Calculated properties

Within r2SCAN+rVV10, Cu16Cd7Sn8WTe16S16 in Cm, #8 is found to have a magnetic moment of 0.00 μB/atom. tetragonal cadmium diphosphide (start: r²SCAN) was studied in GW (G0W0 from r2SCAN), where its calculated band gap equals 2.21 eV. Experiment gives it a band gap of 2.06 eV (single crystal, 300 K). Within PBE0, Zr15WO32 in I-42m, #121 is found to have a volume of 11.1 Å³/atom. LiNiO2 in C2/m was studied in r2SCAN, where its formation energy equals -1.54 eV/atom. When LiNiO2 (R-3m) is measured, the formation enthalpy is -593.2 kJ/mol, or -1.537 eV/atom (powder, 298 K, high-temperature oxide melt drop solution calorimetry). Within r2SCAN linear response, Monte Carlo, Co3Pd in P6_3/mmc, #194 (transition: Curie) is found to have a Curie temperature by linear response of 1919 K. Rb2Y2B2TeO10 in P2_1/c, #14 was studied in r2SCAN, where its volume equals 13.1 Å³/atom. Within r2SCAN, CaIr2Si in I4_1/amd, #141 is found to have a bulk modulus of 158 GPa. Tb3InC in Pm-3m, #221 was studied in r2SCAN, where its volume equals 24.1 Å³/atom. Within r2SCAN+rVV10, scheelite-type BaWO4 in I41/a is found to have a formation energy of -2.90 eV/atom. In the lab, it shows a formation enthalpy of -407 kcal/mol (298 K). The (0 1 2) surface plane of Sr2Fe2O5 in Fmmm, #69 (slab: large) was studied in the study of adsorption in HSE06+D4 (starting from r2SCAN's structures), where its adsorption energy of OH by HSE06+D4 equals 0.07 eV. Within r2SCAN, CaY3Ti4O12 in Pm, #6 is found to have a volume of 11.4 Å³/atom. Within PBEsol, TiPtAl in P63/mmc is found to have a density of 9.96 g/cm³, an energy above competing phases of -55 meV/atom and a states at Fermi level of 0.68 per eV per atom. aluminum monotelluride in P-3m1, #164 was studied in r2SCAN+rVV10, where its bulk modulus equals 25 GPa. Li4Ni3Ti3Sb2O16 in Cm was studied in r2SCAN+U, where its bulk modulus equals 147 GPa. Within r2SCAN, the (101) surface of ZrPdAs in Pmmn is found to have a surface energy of 1.37 J/m2. Li2NiSnO4 in P2/m, #10 was studied in r2SCAN+U, where its largest atomic moment equals 1.69 μB, its magnetisation equals 0.00 T and its lead of parallel spins over the best other order equals -3 meV per magnetic atom. Ba2ZnOsO6 in Fm-3m was studied in r2SCAN, where its density equals 7.85 g/cm³, its energy above competing phases equals -14 meV/atom, its cohesive energy equals 5.22 eV/atom and its states at Fermi level equals 0.54 per eV per atom. Within r2SCAN, Co7PtSi16 in Fm-3m, #225 is found to have a bulk modulus of 197 GPa. Na6ZnZr3Si2O8(PO4)4 in P1, #1 was studied in r2SCAN+rVV10, where its calculated least direct gap equals 4.83 eV. CaFe2(PO4)2 in P2_1/c, #14 was studied in r2SCAN+U, where its calculated band gap equals 3.40 eV. Within r2SCAN, against HSE06's band edges, a Cl_{i} center in Al7BN8 in Cm, #8 is found to have a defect's donor level, below the conduction-band bottom of 2.66 eV, a defect's acceptor level, above the valence-band top of 2.43 eV and a defect's deepest level, from the nearer band edge of 2.43 eV. yttrium aluminium monoclinic (Y4Al2O9) was studied in r2SCAN, where its depth of the self-trapped hole's level equals 2.46 eV and its hole self-trapping energy equals 0.979 eV. CuV4O11 in Cm, #8 was studied in r2SCAN+U+rVV10, where its calculated least direct gap equals 1.81 eV. Within r2SCAN, Cd6MnO8 in Fm-3m, #225 is found to have a magnetic moment of 0.00 μB/atom.